Computed values

DFT-r2SCAN predicts that Ta2NbW2C5 in C2/m (-0.75% uniaxial strain along [001]) has a volume of 11 Å³ per atom. DFT-PBEsol predicts that Fe3CoS2Se2 in Pm (-3% uniaxial strain along [100]) has a volume of 13 Å³ per atom. MACE-MPA-0 (machine-learned potential) gives NbTiSr2O6 in P4/mmm a volume of 13 Å³ per atom. MACE-MPA-0 (machine-learned potential) gives SnSiO4 in F222 (-2% biaxial strain in the (001) plane) a volume of 17 Å³ per atom. PET-OMat-S (machine-learned potential) gives Ge2SiN4 in R3m a volume of 10 Å³ per atom. PET-OMAD-S (machine-learned potential) predicts that ordered Sn0.7Si0.3 in Imm2 (-2% biaxial strain in the (001) plane) has a volume of 24 Å³ per atom. DFT (LDA) predicts that AlIrRuTi in P4mm has a volume of 13 Å³ per atom. DFT (LDA) gives AlN a volume of 10 Å³ per atom. When AlN (P63mc) is measured, the volume is 10.43 Å³/atom (diffraction). DFT-r2SCAN gives ordered PbZr0.5Ti0.5O3 in P4/mmm (started as Cmmm) a volume of 13 Å³ per atom. PET-MAD-S 1.6+D3(BJ) (machine-learned potential) gives HgCs2S2 in Pbam a volume of 36 Å³ per atom. PET-MAD-S 1.6+D3(BJ) (machine-learned potential) predicts that ordered InGa0.5Al0.5S3 in P-6m2 has a volume of 21 Å³ per atom. DFT-PBEsol predicts that zinc blende ZnS in F-43m (+1% biaxial strain in the (111) plane) has a volume of 19 Å³ per atom. Experiment gives unstrained ZnS (F-43m) a volume of 19.84 Å³/atom (diffraction). DFT (LDA) gives ordered Cd0.8Zn0.2O in R-3m (-0.8% biaxial strain in the (0001) plane) a volume of 12 Å³ per atom. PET-MAD-S 1.6 (machine-learned potential) predicts that ordered Al2.5In0.5N2As in Cm (+2.4% uniaxial strain along [001]) has a volume of 15 Å³ per atom. PBE+U predicts that CrK8O6 in P6_3cm has a volume of 21 Å³ per atom. DFT (LDA) predicts that GeF2 in P2_12_12_1 has a volume of 14 Å³ per atom. Experiment gives GeF2 (P212121) a volume of 16.73 Å³/atom (diffraction). DFT-PBE gives ordered Cd0.25Hg0.25Zn0.5S in Cm (-2.4% biaxial strain in the (010) plane) a volume of 23 Å³ per atom. DFT-PBEsol gives NiAs-type CrTe in P6_3/mmc (spins ferromagnetic) a volume of 22 Å³ per atom. As measured, CrTe (P63/mmc) has a volume of 21.31 Å³/atom (diffraction). PBE+D3 gives ordered Ge0.5Si0.5C in P-4m2 a volume of 11 Å³ per atom. PBEsol+D3 predicts that α-NaOH (started as Cmcm) (remark: doubtful: it relaxed to a cell whose proportions differ from the given one's by over 8%) has a volume of 10 Å³ per atom. Experiment gives NaOH (P21/m) a volume of 10.98 Å³/atom (diffraction). DFT (LDA) gives Cd6SeSTe4 in P3 (-1.2% uniaxial strain along [1-100]) a volume of 30 Å³ per atom. DFT (LDA) gives LiScO2 in P63/mmc a volume of 12 Å³ per atom. DFT-PBE predicts that InGa2As3 in Imm2 has a volume of 26 Å³ per atom. AM05+U gives Fe3N4 in Fd-3m (remark: doubtful) a volume of 10 Å³ per atom. DFT-PBE predicts that PbSnS2 in R-3m has a volume of 26 Å³ per atom. GFN1-xTB (tight binding) predicts that TiO2(B) in C2/m (-3% biaxial strain in the (001) plane) has a volume of 10 Å³ per atom. When unstrained TiO2 (P42/mnm) is measured, the volume is 10.41 Å³/atom (diffraction). DFT-PBE predicts that TaCrN2 in P-3m1 has a volume of 10 Å³ per atom. PET-MAD-S 1.6 (machine-learned potential) gives Y2F3Cl3 in P-6m2 a volume of 17 Å³ per atom. DFT-PBEsol gives Al3CoNbTi in Amm2 a volume of 15 Å³ per atom. WC gives CdSrPF in P4/nmm a volume of 19 Å³ per atom. LAK predicts that zinc-blende CdS in F-43m has a volume of 27 Å³ per atom. As measured, it has a volume of 24.81 Å³/atom (diffraction). DFT-PBEsol predicts that Pt3PdGe2Si2 in Pm (+2% biaxial strain in the (001) plane) has a volume of 16 Å³ per atom.